| Compound | Symmetry | System | Method | Remark | Magnetic moment [μB/atom] | measured |
|---|---|---|---|---|---|---|
| CoMgCr4O8 (cobalt magnesium chromium oxide) | F-43m | - | DFT (r2SCAN) | not the ground state | 1.07 | - |
| cubic perovskite BaRuO3 | Pm-3m | - | DFT (PBEsol) | - | 0.29 | saturation moment per atom 0.16 μB (3C cubic perovskite) |
| Co-Au compound CoAu | R-3m | cell parameters taken from AgAu | DFT (PBEsol) | - | 0.95 | - |
| Pd-Ni-Cd compound Pd2NiCd | Pmm2 | alternating spin-up and spin-down (001) planes | DFT (PBE) | - | 0.00 | - |
| BaSr3Cr4O12 | P1 | - | DFT (r2SCAN) | - | 0.40 | - |
| Sr3CuFe2O6 (strontium copper iron oxide) | P4/mmm | (001) plane strained biaxially by +1.6% | DFT (PBEsol) | - | 0.55 | - |
| TaVO4 | Cmmm | - | DFT (PBEsol) | - | 0.33 | - |
| chromium(II) fluoride | P21/c | uniaxial strain ∥ [100]: +2.25%, transverse dimensions constant | DFT (r2SCAN) | - | 1.33 | - |
| KLuMn2F8 (potassium lutetium manganese fluoride) | I422 | - | DFT (r2SCAN) | - | 0.00 | - |
| cubic Mo4GaSe8 | - | (001) plane strained biaxially by +1.6% | DFT (PBEsol) | doubtful: the smearing may have much effect on the result | 0.06 | - |
| CuZn2O3 (copper zinc oxide) | Imm2 | - | DFT (PBE) | - | 0.16 | - |
| CdMn2Te3 | P-3m1 | - | DFT (r2SCAN) | - | 0.00 | - |
| HfZr2VN4 (hafnium zirconium vanadium nitride) | Pmm2 | +2.4% uniaxial deformation along [010] | DFT (r2SCAN) | - | 0.27 | - |
| γ′-Fe4N | Pm-3m | - | DFT (PBEsol) | doubtful | 1.83 | saturation moment per atom 1.8 μB (approximate, magnetometer) |
| ZnMn2Se4 (zinc manganese selenide) | Fd-3m | under biaxial strain of -1.5% in the (001) plane, other dimensions fixed | DFT (PBEsol) | - | 1.00 | - |
| Fe-Pt-Pd compound Fe7PtPd6 | P4/mmm | - | DFT (PBEsol) | - | 1.65 | - |
| Mn2PF | R-3m | - | DFT (PBE) | - | 0.00 | - |
| Fe2OS | R3m | - | DFT (PBE) | - | 0.00 | - |
| CeLaTe6 (cerium lanthanum telluride) | - | isolated sheet, in-plane strain: +0.5%, biaxial | DFT (r2SCAN) | doubtful | 0.10 | - |
| InCrO3 (indium chromium oxide) | Pnma | - | PBE+U | - | 0.00 | - |
| Rb2CaV4O12 (rubidium calcium vanadium oxide) | I-4 | - | DFT (r2SCAN) | - | 0.00 | - |
| TaFePtNi | P4mm | - | WC | - | 0.85 | - |
| BePr3PSe4 | P-43m | at 2 GPa | r2SCAN+D4 | - | 0.66 | - |
| CrMn3Ge4 (chromium manganese germanide) | R3 | - | DFT (PBEsol) | - | 0.85 | - |
| Tl2V4O9 (thallium vanadium oxide) | C2/m | - | DFT (r2SCAN) | - | 0.27 | - |
| triiron silicide | Pm-3m | - | DFT (PBE) | - | 1.56 | Fe3Si (DO3, Fm-3m): saturation moment per atom 1.2 μB (extrapolated to 0 K) |
| ReFe2Si (rhenium iron silicide) | Fm-3m | cell parameters taken from MnFe2Si | DFT (PBE) | - | 0.64 | - |
| VSnSe4 | - | sheet | DFT (PBE) | doubtful | 0.16 | - |
| vanadium dioxide(B) | C2/m | - | revPBE | - | 0.33 | - |
| R-manganese dioxide | - | - | DFT (PBE) | - | 0.00 | - |
| SrMgNi4O8 (strontium magnesium nickel oxide) | I-4m2 | spin-polarized, FM | PBEsol+U | - | 0.29 | - |
| ZrCrN2 | P-6m2 | on the lattice of ZrWN2 | DFT (PBEsol) | - | 0.69 | - |